Compound, Symmetry, Case, Method, Remark, Calculated energy band gap [eV], expt.
Ti₄W₂NbMoSi₈, "Amm2, no. 38", -, DFT (r2SCAN), -, 0.00, -
SnCdSSe, "R3m, no. 160", "free-standing 2D crystal, 4-layer-thick film", rev-vdW-DF2, doubtful: the gap is so narrow that the bands may be crossed or inverted, 0.03, -
SiPBr, "C2, no. 5", -, HSE06@PBE, -, 1.66, -
HfTiV₂O₈, "P1, no. 1", -, WC, doubtful, 0.00, -
ferruccite (sodium borofluoride), -, "(001) slab, 13.7 Å thick film", HSE06@PBE, -, 10.07, -
Al2CS, P3m1, "(11-20) surface, 5.2 Å film", HSE06@PBE, -, 1.63, -
CuPt-ordered Ga2PAs, R3m, -, PBE+D3(BJ)+SOC, -, 0.68, "GaP0.5As0.5 (alloy, F-43m): band gap 2.05 eV"
(110) Ca₃BN₃ surface, "P4/mmm, no. 123", 10.1 Å thick film, DFT (PBE), -, 0.79, -
SnSiGe₂O₈, "Pmmm, no. 47", -, DFT-LDA, -, 1.50, -
(100) GaAl₂P₂As surface, "Imm2, no. 44", 11.7 Å thick film, HSE06@PBE, -, 1.82, -
(110) CsTlClI surface, "P4mm, no. 99", 7.0 Å thick film, HSE06@PBE, -, 4.03, -
(001) PdSn₄ surface, "Ccce, no. 68", 6.5 Å thick film, DFT (PBE), -, 0.00, -
(010) H-lanthanum orthoborate surface, "P2₁/m, no. 11", 10.3 Å thick film, HSE06+D3(BJ), -, 5.51, -
ordered Hf₀.₅Zr₀.₅O₂, "I-4m2, no. 119", -, hybrid DFT (HSE06), -, 5.77, -
gray antimony (Sb), -, "(11-20) slab, 4.4 Å thick film", DFT (PBEsol), -, 0.00, bulk Sb (amorphous): band gap 0.1 eV
(010) TaVO₅ surface, "P2₁/m, no. 11", 5.6 Å thick film, vdW-DF2, -, 2.06, -
Ga2Al3P3As2, Cm, -, DFT (PBE), -, 1.45, -
Sn₃Ge₅S₃Se₅, "Pm, no. 6", "free-standing 2D crystal, 1L", HSE06@PBE, -, 1.21, -
TiNbSi₄, "F222, no. 22", -, r2SCAN+SOC, -, 0.00, -
ZrSnS₂Se₂, "Cm, no. 8", -, DFT-LDA, -, 0.00, -
AuAlAsBr, Cc, "(010) surface, 22.8 Å film", r2SCAN+D4, -, 1.95, -
In₂Te₅ (diindium pentatelluride), "I4/m, no. 87", "(100) slab, 4.0 Å thick film", PBE+D3(BJ), -, 0.00, -
(001) rock-salt indium mononitride surface, "Fm-3m, no. 225", 9.3 Å thick film, optB88-vdW, -, 0.00, bulk InN (P63mc): band gap 0.7 eV (photoluminescence)
1T-chromium ditelluride, "P-3m1, no. 164", -, DFT (PBE), -, 0.00, -